* HfW2O8 [#164]: PBE0-1/3 calculated band gap 6.84 eV
* PdNi2Al [#123], under an applied pressure of 7.5 GPa: DFT (LDA) calculated band gap 0.00 eV
* half-Heusler TiPtGe [F-43m]: DFT-PBEsol calculated band gap 0.89 eV
* Ba2SeSI2 [#5]: DFT-HSE06 calculated band gap 2.12 eV
* Sr4SbCl5 [#71], at the lattice parameters of Ba4SbCl5: DFT-PBEsol calculated band gap 1.54 eV
* Ba2Mg3In [#166]: AM05 calculated band gap 0.00 eV
* Ba2Cu3S5 [Cmmm], +3% biaxial strain in the (001) plane: WC calculated band gap 0.00 eV
* Ga2Al3N5 [#160], -3.6% biaxial strain in (0001), no Poisson relaxation: GW (G₀W₀@r2SCAN) calculated band gap 4.24 eV; vs experimental value: Ga2Al3N5 (alloy, P63mc): band gap 5.0 eV (film, 10 K, band-edge photoluminescence peak)
* In3AlPSb3 [#38]: DFT-HSE06 calculated band gap 0.42 eV
* Mg3Zn3S2Se4 [Cm], +2% uniaxial strain along [010], other dimensions held: revPBE0 calculated band gap 3.70 eV
* Ta2GeSi3 [#129]: DFT-HSE06 calculated band gap 0.00 eV; vs experimental value: TaGe0.5Si1.5 (alloy): band gap 0 eV (metallic, no gap)
* Y4ZnAl3 [#123]: HISS calculated band gap 0.00 eV
* AsSeCl [#12], under an applied pressure of 2 GPa: TASK calculated band gap 1.47 eV
* Sc2Ni3Pt [#166]: DFT-HSE06 calculated band gap 0.00 eV
* Mg4RhPd2Au [#166], under uniaxial strain of +1% in the [0001] direction: DFT-r2SCAN calculated band gap 0.00 eV
* Zr3Hf2AlC2 [#156], at the lattice parameters of Zr3Ta2AlC2: DFT-HSE06 calculated band gap 0.00 eV
* LiCaCoH6 [F-43m], +1% biaxial strain in the (110) plane: DFT-HSE06 calculated band gap 4.49 eV
* LiBeBi [#186]: r2SCAN+D3(BJ) calculated band gap 0.99 eV
* HfMnRuRh [#216]: SCAN calculated band gap 0.00 eV
* Cs4Mg2Cd2AsP3 [#42]: DSH calculated band gap 1.83 eV
* ReB2-type RuB2 [#194], under uniaxial strain of -1% in the [0001] direction: r2SCAN+SOC calculated band gap 0.00 eV; vs experimental value: unstrained RuB2 (Pmmn): band gap 0 eV (a metal, no gap)
* CaSn2Ge2 [#12]: DFT (LDA) calculated band gap 0.00 eV
* In2AlP2As [#119], +1.6% isotropic strain within the (001) plane: rSCAN calculated band gap 1.29 eV
* FrCdCl3 [#221], shear strain of +2.25% between the [110] and [001] directions: DD-RSH-CAM calculated band gap 4.78 eV